Simulation summary

At the hybrid DFT (HSE06) level, Sn2Ge2Se3Te (space group Pm) (+3% uniaxial strain along [010]) shows a calculated smallest direct gap of 0.984 eV.

At the DFT (r2SCAN) level, In3Al3P5Sb (space group Cm) shows a calculated smallest direct gap of 1.197 eV.

According to DFT-PBEsol, LiMgP (space group F-43m) (on the lattice of LiMgAs) has a calculated smallest direct gap of 1.922 eV.

At the hybrid DFT (HSE06) level, Rb2AgNbO4 (space group I-42m) shows a calculated smallest direct gap of 3.643 eV, a hole mass (harmonic mean over directions) of 2.035 m_e, an elastic constant C11 of 42.66 GPa, an elastic constant C12 of 34.28 GPa, an elastic constant C13 of 31.73 GPa and an elastic constant C33 of 86.22 GPa.

According to DD-r²SCANH, BiGaO3 (space group Pcca, orthorhombic) (+1.2% uniaxial strain along [001]) has a calculated smallest direct gap of 3.861 eV.

According to GLLB-SC, beryllium monoxide (space group I4/m, tetragonal) has a calculated smallest direct gap of 10.42 eV. Experimentally, BeO (P63mc) has a band gap of 10.59 eV (ground-state structure, not zinc-blende).

According to GW (G0W0@PBE), Be2AsP7 (space group P1) (remark: doubtful: the step to a band edge, which was taken from another method's bands, may not hold here) has a calculated smallest direct gap of 0.439 eV.

At the hybrid DFT (HSE06) level, HfZr2TiO8 (space group Cmm2) shows a calculated smallest direct gap of 4.268 eV.

At the DFT (LDA) level, ScIn2AlN4 (space group R3m) shows a calculated smallest direct gap of 1.705 eV.

According to HSE06+D3(BJ), AsFCl2 (space group Cm) (remark: doubtful: it relaxed to a cell whose proportions differ from the given one's by over 8%) has a calculated smallest direct gap of 5.298 eV, a hole mass (harmonic mean over directions) of 1.566 m_e, a shear modulus (Hill average) of 3.66 GPa, a Young's modulus (Hill average) of 9.40 GPa and a Poisson's ratio (Hill average) of 0.284.

At the optPBE-vdW level, NaZn2AlTe4 (space group I-42m, tetragonal) shows a calculated smallest direct gap of 1.095 eV.

At the HISS+SOC level, tetragonal barium metatitanate (space group P4mm, tetragonal) shows a calculated smallest direct gap of 4.438 eV. Experiment gives it a smallest direct gap of 3.05 eV (298 K, optical absorption).

According to DD-RSH-CAM, Ga5In3N8 (space group P3m1, trigonal) has a calculated smallest direct gap of 1.627 eV.

At the r²SCAN+rVV10 level, B3 magnesium monosulfide shows a calculated smallest direct gap of 4.125 eV.

According to DD-PBE0, In4AlPAs4 (space group Imm2, orthorhombic) (at 3 GPa) has a calculated smallest direct gap of 0.932 eV.

At the hybrid DFT (HSE06) level, m-zirconium(IV) oxide shows a calculated smallest direct gap of 5.256 eV. In experiments on it, the smallest direct gap is 5.3 eV (monoclinic, electron energy loss spectroscopy).

According to HSEsol, Au2SbAsS4 (space group P1, triclinic) (-3% biaxial strain in the (010) plane, other dimensions held) has a calculated smallest direct gap of 2.086 eV.

According to hybrid DFT (HSE06), isokite (CaMgPO4F) has a calculated smallest direct gap of 7.691 eV.

According to PBE0, Al3BP4 (space group R3m, rhombohedral) has a calculated smallest direct gap of 2.779 eV.

At the DFT (r2SCAN) level, SnSTe (space group I2_12_12_1, orthorhombic) (-2% uniaxial strain along [100]) shows a calculated smallest direct gap of 1.192 eV.

According to HSE06+D3(BJ), Ge3S2Se4 (space group P-3m1, trigonal) has a calculated smallest direct gap of 1.056 eV.

At the DFT (r2SCAN) level, GaAl3N4 (space group Cm, monoclinic) (-1.5% biaxial strain in the (001) plane, other dimensions held) shows a calculated smallest direct gap of 4.356 eV. As measured, Al0.75Ga0.25N (alloy, wurtzite, P63mc) has a band gap of 5.25 eV (film, 300 K, deep-UV photoluminescence).

According to hybrid DFT (HSE06), zirconium disulphide (space group P6_3mc, hexagonal) has a calculated smallest direct gap of 2.422 eV.

According to evGW0@r²SCAN, Al2Se5 (space group I4/m, tetragonal) (-2% uniaxial strain along [100]) has a calculated smallest direct gap of 2.892 eV.